Compound & Space group & Case & Theory & Remark & Result & experiment \\
\hline
LaCuS2 & P6_3/mmc, No. 194 & - & HSE06+BSE & doubtful & EB of the lowest-lying direct exciton 0.474 eV; excitation energy of the lowest-lying bright excitonic state 2.958 eV; onset of the high-absorption region (α ≥ 10/μm) 2.842 eV; optical reflectance for 589 nm light 17.33 %; refractive index at a wavelength of 589 nm 2.426 & - \\
LaAlSiO & P6_3mc, No. 186 & - & PBEsol & - & electron band mass 0.28 m_0 & - \\
K2MgCl2I2 & I4/mmm & at 2 GPa & HSE06 & - & calculated lowest direct bandgap 4.929 eV; median optical transition energy 9.410 eV & - \\
orthorhombic tridymite (SiO2) & C222_1, No. 20 & +2.4% isotropic strain within the (010) plane & TM & - & mean atomic volume 14.8 A^3/atom & unstrained SiO2 (C2221): volume 15.08 Å³/atom (diffraction) \\
Ta2O5 & Pmma, No. 51 & - & r2SCAN & - & unit cell dimension a 7.345 angstrom; unit-cell edge length b 3.848 angstrom; cell parameter along the c axis 6.189 angstrom; crystallographic density Dx 8.390 g/cc; average nearest-neighbor distance 1.937 angstrom & Ta2O5 (α, tetragonal): density 8.53 g/cm³ (X-ray) \\
Mg3Zn4S5Se2 & R3m & - & PBEsol & - & hole effective mass mh* harmonically averaged over directions 0.643 m_0 & - \\
Ga3AlP2As2 & Fmm2, No. 42 & +1% isotropic strain within the (100) plane & PET-MAD-S 1.6+D3(BJ) (machine-learned potential) & - & E_strain 2.193 meV per atom; average of the two in-plane principal stresses (tension taken as positive) 1.601 GPa & - \\
MnPtNi2 & P4/mmm & - & r2SCAN & - & E_form -0.37 eV atom⁻¹ & - \\
UPtSn & F-43m & - & LDA & - & mean atomic volume 23.1 A^3/atom & volume 24.14 Å³/atom (diffraction) \\
NdZnAl & P-62m & - & PET-OMat-S (machine-learned potential) & - & second-order elastic constant C44 49.60 GPa; νH 0.285; longitudinal wave velocity of the polycrystalline aggregate 4.232 km s⁻¹; vt (polycrystal) 2.321 km s⁻¹; Debye temperature ΘD from the average sound velocity 275.0 K & - \\
Ag5Cu3 & P4/mmm, No. 123 & - & AM05 & - & DOS near EF (about ±0.2 eV) 0.273 states/eV per atom & - \\
bcc Sn & Im-3m, No. 229 & 3 GPa & PBEsol & - & mean atomic volume 24.7 A^3/atom & Sn (I41/amd) at ambient pressure: volume 27.06 Å³/atom (298 K, diffraction) \\
PtCo7 & P-6m2 & - & EAM (force field) & - & mean atomic volume 11.4 A^3/atom & - \\
TaTi3C2Ge2 & Pmm2 & -1.6% uniaxial strain along [001] & r2SCAN & - & longest Ta–neighbour distance in the first coordination sphere 2.234 angstrom; mean lateral strain ε_lat 0.355 % & - \\
ordered Hf0.25Ti0.75Se2 & C2/m, No. 12 & 1.5 GPa & PBEsol & - & DOS near EF (about ±0.4 eV) 0.304 states/eV per atom & - \\
MgLiCuGeSTe3 & P1, No. 1 & - & r2SCAN & - & E_form -0.63 eV atom⁻¹ & - \\
hcp Al & P63/mmc & +0.8% uniaxial strain along [0001] & HSE12s & - & DOS near EF (about ±0.2 eV) 0.364 states/eV per atom; ⟨vF⟩ 16.66 10⁵ m/s & - \\
HfMoFe & Imma, No. 74 & - & PBEsol & - & E_form -0.20 eV atom⁻¹ & - \\
Ga2B4N5As & P3m1 & - & r2SCAN+rVV10 & - & calculated bandgap energy 0.00 eV & - \\
CoPt5 & Cmmm & - & LDA & - & net magnetization 0.53 μB/atom & - \\
Ni3Cd & I4/mmm, No. 139 & FM spin arrangement & BEEF-vdW & - & DOS near EF (about ±0.4 eV) 1.205 states/eV per atom; spin polarization ratio near the Fermi energy -37.04 %; maximum spin magnetic moment on a single atom 0.353 μ_B & - \\
Y2Cu2Ga & Cmmm, No. 65 & - & r2SCAN & - & mean atomic volume 19.9 A^3/atom & - \\
Cd2Zn4Se3Te3 & P3m1, No. 156 & - & MS-B86bl & - & mean atomic volume 28.1 A^3/atom & - \\
C7H5P & Pc, No. 7 & - & r2SCAN+D3(BJ) & - & mean atomic volume 11.9 A^3/atom & - \\
Zn3Mg3Se2Te4 & Cm, No. 8 & - & PBEsol & - & electron band mass 0.13 m_0 & - \\
RuPN & P2_1/c, No. 14 & - & PBEsol & - & DOS near EF (about ±0.4 eV) 0.300 states/eV per atom; energy relative to the Pmn21 ordering 102.8 meV per atom & - \\
Pt5PbP & P4/mmm, No. 123 & +1.2% isotropic strain within the (110) plane & rev-vdW-DF2 & - & DOS near EF (about ±0.2 eV) 0.352 states/eV per atom & - \\
Nb5Ni2 & I4/mmm & on the lattice of Nb5Pd2 & LDA & - & DOS near EF (about ±0.2 eV) 1.127 states/eV per atom & - \\
CuHfNS & R-3m, No. 166 & - & PBEsol & - & hole effective mass mh* harmonically averaged over directions 0.830 m_0 & - \\
Hg2Be3Se3Te2 & Cm & - & GW (G0W0 from r2SCAN) & - & calculated lowest direct bandgap 1.544 eV & - \\
ordered HfS0.2Se1.8 & P3m1, No. 156 & - & r2SCAN & doubtful: it includes the strain energy of another functional's geometry & E_form -1.58 eV atom⁻¹ & - \\
EuFCl & P4/nmm, No. 129 & - & PBEsol & - & mean atomic volume 18.5 A^3/atom & - \\